DFT results

Within r2SCAN+D3(BJ), 1T-TaS2 (P-3m1) (-2% uniaxial strain along [11-20]) is found to have a lattice constant a of 3.360 Å, a lattice constant c of 5.935 Å, a density of 7.103 g/cm³, a mean distance to the nearest neighbour of 2.457 Å, a shortest distance from Ta to its first shell of neighbours of 2.457 Å and a longest distance from Ta to its first shell of neighbours of 2.467 Å. In experiments on unstrained TaS2 (1s, P-3m1), the density is 7.16 g/cm³ (x-ray). In experiments on unstrained TaS2 (P-3m1), a = 3.367, c = 5.902 Å (powder XRD).
Ag2GeSe2Te2Zn (#5) (lattice parameters set to Ag2ZnSiSe2Te2 values) was studied in hybrid DFT (HSE06), where its theoretical band gap equals 0.65 eV.
MgBe3Ge4P8 (C2) (-2.25% biaxial strain in the (001) plane) was studied in hybrid DFT (HSE06), where its lattice constant a equals 7.305 Å, its lattice constant b equals 10.34 Å, its lattice constant c equals 7.580 Å, its density equals 3.422 g/cm³, its mean distance to the nearest neighbour equals 2.199 Å and its shortest distance from P to its first shell of neighbours equals 2.114 Å.
BrNiTe (#160) was studied in PBEsol+DMFT, where its theoretical band gap equals 0.00 eV.
Within hybrid DFT (HSE06), wurtzite MnS (↑↑ spin arrangement) is found to have a net magnetic moment of 2.50 μB/atom.
Ba2GeTe3 (P-3m1) was studied in DFT (LDA), where its bulk modulus equals 44 GPa.
TeO2 (C2/c) (+1.5% shear strain between [100] and [010]) was studied in DD-r2SCANH, where its theoretical band gap equals 4.71 eV. Experiment gives unstrained TeO2 (α, P41212) an optical gap of 3.75 eV.
TaMo2PtSe8 (P2/m) was studied in GFN1-xTB (tight binding), where its volume equals 18.6 Å³/atom.
Cd2S3Se2Sn3 (#166) was studied in DFT (r2SCAN), where its hole mass (harmonic mean over directions) equals 0.348 m_e.
Bi4Cs4HgRb4Zn (#12) was studied in WC (remark: doubtful), where its hole mass (harmonic mean over directions) equals 1.172 m_e.
tetragonal Bi4O12Ti3 (at a pressure of 5 GPa) was studied in DFT (r2SCAN), where its onset of strong absorption (10 per μm) equals 3.621 eV, its reflectance at 589 nm equals 22.34 %, its refractive index at 589 nm equals 2.793, its extinction coefficient at 589 nm equals 0.000, its refractive index at 193 nm equals 2.521 and its extinction coefficient at 193 nm equals 1.840. As measured, Bi4O12Ti3 (phase not stated) at ambient pressure has a refractive index of 2.6725 (at 589 nm).
Ca2CrO6Sb (#12) was studied in DFT-PBEsol, where its volume equals 11.4 Å³/atom.
Within PET-MAD-S 1.6 (machine-learned potential), CuHfLiS4Zn (#16) (-1% uniaxial deformation along [010]) is found to have a volume of 20.3 Å³/atom.
B2 SnTe (at a pressure of 4 GPa) was studied in DFT-PBEsol, where its density of states within about 0.2 eV of the Fermi level equals 0.646 states/eV per atom and its mean Fermi velocity equals 9.221 10⁵ m/s.
Within SevenNet-l3i5 (machine-learned potential), Ge6MnNi4 (#121) is found to have a volume of 15.3 Å³/atom.
Cs3MnO4 (#121) was studied in DFT-PBEsol (remark: doubtful: two programs disagree under PBEsol), where its formation energy equals -1.71 eV/atom.
Within SevenNet-l3i5 (machine-learned potential), BaCoSn3 (#107) (+1.2% shear deformation between [110] and [001]) is found to have an energy relative to the unstrained cell of 0.159 meV/atom and a shear stress of 0.162 GPa.
PbPt2Pu2 (#127) was studied in PBEsol+SOC, where its density of states within about 0.2 eV of the Fermi level equals 2.586 states/eV per atom, its largest spin moment on one atom equals 4.537 μB and its largest orbital moment on one atom, in size equals 2.630 μB.
Within BEEF-vdW, AgIn3NiRh (#38) (+2% (001) biaxial strain) is found to have a volume of 18.4 Å³/atom.
Within hybrid DFT (HSE06), BaGeNa2SSe3 (#8) is found to have a volume of 27.5 Å³/atom.
Within DFT (r2SCAN), AgInTe2 (#122) (at a pressure of 2 GPa) is found to have a volume of 32.6 Å³/atom. In the lab, AgInTe2 (I-42d) at ambient pressure shows a volume of 33.02 Å³/atom (diffraction).
PtRhScSn (#119) was studied in BEEF-vdW (remark: doubtful: the average over energy may be far from the value at the Fermi level itself, and can even change the other way), where its density of states within about 0.2 eV of the Fermi level equals 0.533 states/eV per atom.
Al3PAs2 (I-4m2) was studied in DFT (r2SCAN), where its hole mass (harmonic mean over directions) equals 0.299 m_e.
Within PET-OMat-S (machine-learned potential), Mo3P2 (P4/mbm) is found to have a formation energy of -0.28 eV/atom.